Simulation summary

Q: What does DFT (PBE) give for vanadium(IV) oxide (VO2) (Pmc21) (P = 3 GPa) (remark: not the ground state; doubtful: the cells may differ in a second way, such as a distortion that only some of them made, so their differences needn't come from the stated change)?
A: The net magnetization is 0.0 μB per atom.

Task: estimate the DFT (r2SCAN) result for aluminium niobate (AlNbO4) (P-4m2) (remark: doubtful).
Answer: electron effective mass m* 0.76 m0

Task: estimate the DFT (PBEsol) result for HgCdSTe (P3m1) (-0.75% uniaxial strain along [11-20]).
Answer: V/N 30 Å³ per atom

Q: What does PBE+D3(BJ) give for ReMoS3Se (Pm) (biaxially strained by +3% in the (001) plane, cell otherwise fixed)?
A: The DOS within ~0.4 eV of EF is 0.456 states/eV per atom, the strain energy is 15.82 meV/atom and the average in-plane stress (tensile positive) is 4.423 GPa.

Task: estimate the DFT (PBEsol) result for TaBiSr2O6 (Pmm2) (P = 6 GPa).
Answer: V/N 15 Å³ per atom

Q: What does revPBE give for SnGe7Pb4 (Cm)?
A: The calculated electronic band gap is 0.0 eV.

Task: estimate the PET-MAD-S 1.6 (machine-learned potential) result for Co4NbTi (F-43m) (+3% (110) biaxial strain).
Answer: V/N 13 Å³ per atom

Task: estimate the PET-OMAD-S (machine-learned potential) result for Nb7ZrN8 (Cmmm) (remark: without LO-TO splitting).
Answer: highest-frequency Γ mode without LO–TO splitting 624 cm-1

Task: estimate the DFT (r2SCAN) result for IrMnB2P2 (P1) (P = 6 GPa) (remark: doubtful: the cells may differ in a second way, such as a distortion that only some of them made, so their differences needn't come from the stated change).
Answer: DOS within ~0.2 eV of EF 0.109 states/eV per atom

Task: estimate the PBE+D3(BJ) result for BiSbSe3 (R3m).
Answer: formation energy -0.3 eV per atom

Q: What does SevenNet-l3i5 (machine-learned potential) give for ordered SrZr0.5Hf0.5O3 (Pmm2) (remark: without LO-TO splitting)?
A: The highest-frequency Γ mode without LO–TO splitting is 746 cm-1.

Q: What does GFN1-xTB (tight binding) give for ordered In0.5Ga0.25Al0.25P (P-4m2) (-1% (001) biaxial strain)?
A: The strain energy is 1.397 meV/atom and the average in-plane stress (tensile positive) is -0.927 GPa.

Q: What does DFT (PBE) give for Sn2LaLiO6 (P4/mmm)?
A: The calculated electronic band gap is 1.4 eV.

Task: estimate the DFT (PBEsol) result for ordered In0.75Ga0.25P0.5As0.5 (Cm) (+4.5% (001) biaxial strain).
Answer: strain energy 30.40 meV/atom and average in-plane stress (tensile positive) 4.220 GPa

Task: estimate the LAK result for TiZrO4 (R-3m) (remark: doubtful).
Answer: electron effective mass m* 2.40 m0

Q: What does DFT (r2SCAN) give for Pd2LaSb2 (P4/nmm)?
A: The lattice parameter a is 4.696 Å, the length of lattice vector c is 10.42 Å, the mass per unit volume is 8.607 g/cm3 and the average nearest-neighbour interatomic distance is 2.804 Å.
Experiment gives it a = 4.568, c = 10.266 Å (polycrystal).